MnAu4Al2 (I4/mmm), gold-197 Mössbauer spectra; DFT-r2SCAN; quadrupole splitting ΔE_Q of Au: 1.10 mm/s; electric field gradient V_zz at Au: 10.3 ×10²¹ V/m²; asymmetry parameter η of the Au EFG tensor: 0.24
BaPdPtSn (R3m); DFT-r2SCAN; electric field gradient V_zz at Pt: 24.8 ×10²¹ V/m²; asymmetry parameter η of the Pt EFG tensor: 0.00
Hg5Te4S (R3m), free carriers (electrons); r²SCAN + spin-orbit coupling (remark: The undoped crystal's own electrons and holes change the coefficient by 10 μV/K or more up to 10¹⁹ per cm³ at 300 K, up to 10²⁰ at 600 K and up to 10²⁰ at 900 K, and the second set's often at heavier doping and lower temperature too. Those values hang on the gap, and on giving electrons and holes the same relaxation time. r2SCAN usually makes a gap too narrow); maximum PF/τ at 900 K with a Seebeck coefficient of at least 100 μV/K in magnitude: 6.4 ×10¹⁰ W/(m K² s)
Ba2PtAuZn (P21/m); DFT-r2SCAN; electric field gradient V_zz at Pt: 26.6 ×10²¹ V/m²; asymmetry parameter η of the Pt EFG tensor: 0.37; electric field gradient V_zz at Au: 17.9 ×10²¹ V/m²; asymmetry parameter η of the Au EFG tensor: 0.07; magnitude of the Au quadrupole coupling constant: 237 MHz; highest NQR transition frequency for Au: 119 MHz
MnCrF5 (C2/c); r²SCAN + spin-orbit coupling; magnetocrystalline anisotropy constant: 0.016 MJ/m³; MCA energy: 0.0044 meV per magnetic atom
CdIn4I6 (P4/mnc); r²SCAN+rVV10 and r²SCAN; polaron mass for holes: 1.3 m_e
rhombohedral GeTe, on the r2SCAN+rVV10 structure; RPA (remark: Reuss's bound; only a stand-in for this quantity); bulk modulus B_0: 38 GPa [measured: bulk modulus = 38.7 GPa (rhombohedral, ceramic, 300 K, derived from ultrasonic sound velocities)]
NaW2O5(AsO4) (P212121), Vac_{As} center; r²SCAN with HSE06 band edges (remark: further charges may be stable); (-/2-) thermodynamic transition level above the valence band edge: 2.02 eV; (-/2-) thermodynamic transition level below the conduction band edge: 1.20 eV
Y3Au2Ga9 (Immm); DFT-r2SCAN; electric field gradient V_zz at Au: -3.36 ×10²¹ V/m²; asymmetry parameter η of the Au EFG tensor: 0.33; magnitude of the Au quadrupole coupling constant: 44.4 MHz; highest NQR transition frequency for Au: 22.6 MHz
CrCo2Ni6 (Fmmm); r²SCAN + spin-orbit coupling; magnetocrystalline anisotropy constant: 1.06 MJ/m³; MCA energy: 0.071 meV per magnetic atom; anisotropy field B_a: 5.8 T; magnetic hardness parameter √(K/(μ₀M_s²)): 2.49; theoretical limit of the magnetic energy product (BH)_max: 43 kJ/m³
Li6V2OF11 (P1); r²SCAN+U shifted to the HSE06 gap; Abbe number (ν_d): 6.0
Sc4Ag3 (I4/mmm); DFT-r2SCAN; number of electrons outside the atoms per formula unit: 0.36
BiOCl(001) on top of WS2(0001); r²SCAN+rVV10 with HSE06 band edges (remark: this method missed its lab check); CBO (BiOCl relative to WS2): -1.06 eV
LuFePoO6 (P-31c); r²SCAN + spin-orbit coupling; MCA energy: 0.015 meV per magnetic atom
Ba2PtAl2 (R-3m); DFT-r2SCAN; mean atomic volume: 33 A^3/atom
VFeCoZn (F-43m); DFT-r2SCAN; average on-site plus induced spin moment μ_s per Fe: 2.14 μB; average on-site plus induced spin moment μ_s per Co: 0.95 μB